First-principles data

Compound; Space group; Case; Functional; Volume [Å³ per atom]; lab value
hexagonal-diamond germanium; -; ε_[112̄0] = +0.8%, uniaxial; r2SCAN; 23.0; unstrained Ge (Fd-3m): volume 22.63 Å³/atom (298 K, diffraction)
cubic K2TeBr6; Fm-3m; -; PBE; 36.6; volume 34.47 Å³/atom (diffraction)
Li2CuN; P3m1; +4.5% uniaxial strain along [11-20]; PBE; 11.6; -
Si₂CGe; P3m1, No. 156; +1% biaxial strain parallel to (0001); GFN1-xTB (tight binding); 16.8; -
MoReSe₄; P6̄m2, No. 187; -; rev-vdW-DF2; 20.3; -
Ag₉InSn₂; P6̄m2, No. 187; -; PET-OMAD-S (machine-learned potential); 18.6; -
FeCo₆Pt₇; P4/mmm, No. 123; 5 GPa; PBE; 13.3; -
wurtzite indium arsenide; -; -; PBE; 29.6; InAs (F-43m): volume 27.79 Å³/atom (diffraction)
Mg₂ZnO₃; P3̄m1, No. 164; +3% biaxial strain parallel to (0001); LDA; 9.5; -
rock-salt AgF; Fm-3m; -; PBE; 15.8; volume 14.89 Å³/atom (diffraction)
Pb₂HfSnO₆; P4/mmm, No. 123; -; PBEsol; 13.7; -
CaTi₂Pb₂; P4/nmm, No. 129; 2 GPa; PBEsol; 24.4; -
NaTaSO₂; P4/mmm, No. 123; +1% biaxial strain parallel to (110); r2SCAN; 15.5; -
fluorite-type PtAl2; Fm-3m; -; PBEsol; 17.1; volume 17.20 Å³/atom (diffraction)
Cu; Fm-3m; -; LDA; 10.8; volume 11.58 Å³/atom (diffraction)
tellurium (Te); Pm3̄m, No. 221; Pm-3m starting model; rev-vdW-DF2; 32.4; Te (P3121): volume 33.94 Å³/atom (diffraction)